Q: What does PBE0@PBE give for monoclinic HfSSe (space group #6) ((001)-plane biaxial strain: -1%) (remark: doubtful: the smearing may have much effect on the result)?
A: The computed band-gap energy is 1.53 eV.

Q: What does SevenNet-l3i5 (machine-learned potential) give for SrAl2HfO6 (space group R32)?
A: The lowest ω<sub>opt</sub>(Γ) (< 0 if imaginary) is -230.9 cm-1.

Task: estimate the PW91 result for a sheet of GeSb<sub>2</sub>Se<sub>2</sub>Te<sub>2</sub> (remark: doubtful).
Answer: electron affinity 5.02 eV

Q: What does HSE06 give for a sheet of ordered SnS<sub>0.75</sub>Se<sub>0.25</sub>?
A: The computed E<sub>g</sub> (direct) is 1.606 eV.

Q: What does PBEsol give for monoclinic S<sub>2</sub>SeTi<sub>3</sub> (space group #8) (+1.6% axial strain along [100] at fixed cross-section)?
A: The strain energy E<sub>s</sub> is 3.896 meV atom⁻¹ and the stress along the uniaxial loading direction (positive for tension) is 5.073 GPa.

Q: What does PBE give for tetragonal CdMnO<sub>3</sub> (space group #140)?
A: The magnetic moment is 0.00 μ_B/atom.

Task: estimate the optB88-vdW result for Hf4ZrC4O (space group R3m) (+0.8% uniaxial strain along [1-100]).
Answer: density of states within about 0.2 eV of the Fermi energy 0.274 states/eV per atom

Q: What does PBEsol+D3(BJ) give for argutite (germanium(IV) oxide) (under 6 GPa)?
A: The V/N is 9.2 A^3/atom.
Experiment gives GeO2 (P42/mnm) at ambient pressure a volume of 9.23 Å³/atom (diffraction).